First-principles data

With PBE+U, we obtain for AgFeF4 in Cmmm a net moment of 0.0 μB/atom.
With HSE03, we obtain for VF2 in P42/mnm (+1% biaxial strain in the (001) plane, other dimensions held) a calculated band gap of 2.7 eV.
With GFN1-xTB (tight binding), we obtain for rock-salt carborundum an energy relative to the P63mc (form 1) structure of 831.5 meV/atom.
With SevenNet-l3i5 (machine-learned potential), we obtain for SnCo in Pm-3m a volume of 16 Å³/atom.
Calculations on LiBPbO<sub>4</sub> in I-4 (fixed LiBGeO<sub>4</sub> cell) with r²SCAN yield a calculated band gap of 2.2 eV.
Calculations on AlAg<sub>2</sub>Co<sub>2</sub>P in P3m1 with SevenNet-l3i5 (machine-learned potential) yield an elastic constant C44 of 27.27 GPa.
Measurements on unstrained K2SnCl6 (P4/mnc) find a = 7.058, c = 9.978 Å (diffraction). Measurements on unstrained K2SnCl6 (cubic, Fm-3m) find a density of 2.71 g/cm³. Calculations on tetragonal potassium chlorostannate in P4/mnc (+2.4% (001) biaxial strain) with GGA-PBE yield a lattice constant a of 7.374 Å, a lattice constant c of 10.31 Å, a density of 2.425 g/cm³, a mean distance to the nearest neighbour of 2.662 Å, a shortest distance from Sn to its first shell of neighbours of 2.468 Å and a longest distance from Sn to its first shell of neighbours of 2.482 Å.
Calculations on a two-dimensional (2D) nanosheet of ReMoSe<sub>4</sub> (-0.5% in-plane biaxial strain) with GGA-PBEsol yield a density of states within about 0.2 eV of the Fermi level of 0.409 states/eV per atom, an energy relative to the unstrained cell of 0.586 meV/atom and a mean in-plane stress, positive in tension of -0.610 N/m.